Simulation summary

| compound | space group | system | experimental value | method | remark | computed energy gap [eV] |
|---|---|---|---|---|---|---|
| Nb2Se3 | P21/m | - | band gap = 0 eV (a metal, no gap) | DFT-r2SCAN | - | 0.00 |
| BaPrInTiO6 | Pc | - | - | DFT-HSE06 | 4f levels left out | 4.79 |
| CoAl2 | P4/mmm | - | - | DFT-r2SCAN | - | 0.00 |
| YbHgI2 | P-3m1 | - | - | DFT-r2SCAN | - | 0.79 |
| skutterudite RhSb3 | - | spin-paired calculation | - | r²SCAN+rVV10 | - | 0.00 |
| Cu18Zn2O15 | C2 | - | - | r²SCAN+rVV10 | - | 0.73 |
| SiB2O5 | Ama2 | - | - | DFT-HSE06 | - | 7.71 |
| Y2Cu2O5 | I41/amd | - | - | DFT-HSE06 | - | 2.10 |
| Ta2W2O9 | C2/m | - | - | r²SCAN+U | - | 1.20 |
| ZrWSe4 | P3 | - | - | r²SCAN+rVV10 | - | 0.00 |
| GeN | P-1 | - | - | DFT-r2SCAN | - | 0.00 |
| CuI | P42/m | - | CuI (zincblende, F-43m): band gap = 3.1 eV | DFT-r2SCAN | - | 0.48 |
| TiMo2N4 | Pbcn | - | - | DFT-r2SCAN | - | 0.41 |
| Y2Cr2S5 | P21/c | - | - | r²SCAN+rVV10 | - | 0.39 |
| La13Gd3O23 | P3m1 | - | - | DFT-HSE06 | - | 1.29 |
| Al2TeSe | P63mc | - | - | r²SCAN+rVV10 | - | 1.22 |
| Al4As2Se3 | Imm2 | - | - | r²SCAN+rVV10 | - | 1.65 |
| Mg3Fe9O15N | R3m | - | - | DFT-HSE06 | - | 1.90 |
| ZrSeS2 | P21/m | - | - | DFT-HSE06 | - | 1.28 |
| Li3MoN3 | Cc | - | - | r²SCANh | - | 3.32 |
| NaCaSb | Pnma | - | - | DFT-r2SCAN | - | 1.67 |
| LiSi2N3 | P61 | - | LiSi2N3 (Cmc21): band gap = 6.4 eV (powder) | DFT-HSE06 | - | 5.67 |
| TlGaSe2 | Cc | - | TlGaSe2 (monoclinic, C2/c): band gap = 1.95 eV (indirect) | DD-r²SCANH with spin-orbit coupling | - | 1.95 |
| Si3As2S3 | P-1 | - | - | r²SCAN+rVV10 | - | 1.97 |